DFT results

Task: estimate the r²SCAN+rVV10 result for TaNbSe4S2 (space group Pm).
Answer: theoretical density 6.68 g/cm3, signed distance to the hull of all other phases (positive above) 34 meV/atom, energy of cohesion 4.83 eV/atom and electronic density of states at the Fermi level N(EF) 0.29 per eV per atom

Q: What does DFT-r2SCAN give for Zr4AsSBr4 (space group P-3m1)?
A: The r2SCAN Drude plasma frequency averaged in the layer plane is 4.89 eV.

Q: What does DFT-r2SCAN give for Na2MgTiS4 (space group I-4)?
A: The magnetic moment is 0.00 Bohr magnetons per atom.

Q: What does HSE06+D3, of the electrons alone, at long wavelengths give for claudetite II (As2O3) (space group P21/c)?
A: The refractive index anisotropy (Δn) is 0.171 and the index of refraction (n) is 1.871.
In experiments on it, the size of the birefringence is 0.14 (claudetite, greatest minus least index) and the refractive index is 1.92 (claudetite, at 589 nm, anisotropic crystal).

Task: estimate the DFT-PBEsol result for MgZnGa (space group P4/nmm).
Answer: magnetic moment 0.00 Bohr magnetons per atom

Task: estimate the Boltzmann equation in PET-MAD, on a structure that the potential relaxed and DFT didn't result for Li2PdF4 (space group C2/m) (temperature: 300).
Answer: average lattice thermal conductivity at room temperature from the Boltzmann transport equation with a machine-learned potential 2.71 W/(m·K), phonon thermal conductivity in the direction of highest conductivity at room temperature from Boltzmann transport calculations with an ML potential 3.24 W/(m·K), phonon thermal conductivity κph in the direction where it is lowest, from the Boltzmann equation with an ML potential at room temperature 2.20 W/(m·K), κL,max/κL,min at room temperature (MLIP, BTE) 1.47, orientation-averaged phonon thermal conductivity at room temperature excluding phonon-isotope scattering (BTE with MLIP force constants) 2.72 W/(m·K) and avg. phonon linewidth/frequency (300 K, BTE, ML potential) 6.1 %

Q: What does r²SCAN+rVV10 give for B1 HoSb?
A: The mean atomic volume is 28.9 Å³ per atom.
In the lab, it shows a volume of 28.79 Å³/atom (diffraction).

Q: What does DFT-r2SCAN give for PbS (space group I4/m)?
A: The magnetic moment is 0.00 Bohr magnetons per atom.

Q: What does phonons alone in r²SCAN, at 300 K give for YNbB4 (space group P6/mmm)?
A: The electron mean free path λ at room temperature (r2SCAN) is 23.3 nm.

Task: estimate the DFT-PBEsol result for rutile TiO2 (space group P42/mnm).
Answer: ε∞ 7.88, lowest zone-centre optical mode frequency 60 cm-1, maximum zone-center phonon frequency with LO-TO splitting 795 cm-1, largest principal Born effective charge of Ti 7.67 e and largest principal refractive index 2.97
In the lab, TiO2 (P42/mnm) shows an electronic permittivity of 7.37 (rutile, weighted mean over directions).

Task: estimate the r²SCAN, of the electrons alone, at long wavelengths result for Ba2SmTaO6 (space group Pn-3).
Answer: index of refraction (n) 2.074 and refractive index anisotropy (Δn) 0.000

Q: What does optB86b-vdW give for matlockite (PbClF) (space group P4/nmm)?
A: The formation enthalpy is -1.97 eV/atom.
When PbClF (P4/nmm) is measured, the formation enthalpy is -534.7 kJ/mol (298 K).

Q: What does DFT-r2SCAN give for InOI (space group Cmcm)?
A: The energy separation between the highest and second-highest valence bands at the VBM k-point is 0.23 eV, the minimum CB to CB+1 separation ΔE_min around the CBM is 2.06 eV, the minimum splitting between the top two valence bands near the VBM is 0.21 eV, the splitting between the spin-up and spin-down conduction band minima is 0.00 eV, the depth of the highest opposite-spin valence state below the valence band maximum is 0.00 eV and the r2SCAN mean in-plane electron effective mass me* is 0.29 m₀.

Task: estimate the a learned potential, Reuss's bound at 300 K, on a structure that the potential relaxed and DFT didn't result for Lu2SnC MAX phase.
Answer: MLIP-predicted bulk modulus (Reuss average) at room temperature 90.7 GPa

Q: What does DFT-r2SCAN give for LiMg4Au5Ge5 (space group I-4)?
A: The calculated bandgap is 0.00 eV.

Q: What does r²SCAN+rVV10, from the optical spectrum give for Li2BaBi2 (space group P4/nmm)?
A: The intraband plasma frequency is 4.40 eV.

Q: What does PBEsol, for one domain at 0 K give for Li2CaSnS4 (space group Pmn21)?
A: The absolute c-axis piezoelectric strain coefficient d33 is 65.7 pC/N.

Q: What does DFT-HSE06 give for Li2CaTa2O7 (space group I4/mmm)?
A: The formation enthalpy is -2.87 eV/atom.

Task: estimate the r²SCAN+D4 result for Ge2ON2 (space group Cmc21).
Answer: formation enthalpy -0.70 eV/atom

Q: What does DFT-r2SCAN give for Sr3OI3Cl (space group P-1)?
A: The magnetic moment is 0.00 Bohr magnetons per atom.

Q: What does DFT-r2SCAN give for δ-TaN?
A: The spectral width of the hyperbolic region is 0.00 eV, the CIELAB chroma is 2, the L* value is 96, the a* (+ red, − green) is 2, the minimum plasma frequency over polarization directions is 10.99 eV and the flat-surface absorptance averaged over the solar spectrum is 7 %.

Task: estimate the r²SCAN+rVV10 result for wurtz-stannite Cu2CdSiS4.
Answer: magnetic moment 0.00 Bohr magnetons per atom

Q: What does G0W0@r²SCAN (with r²SCAN's spin-orbit coupling added) give for KAuF6 (space group R-3)?
A: The calculated minimum direct band gap (G0W0+SOC) is 6.34 eV and the calculated offset of the smallest direct gap above the band gap in G0W0 with SOC is 0.05 eV.

Task: estimate the DFT-HSE06 result for SrBiO2Br (space group Cmcm).
Answer: εs 14.0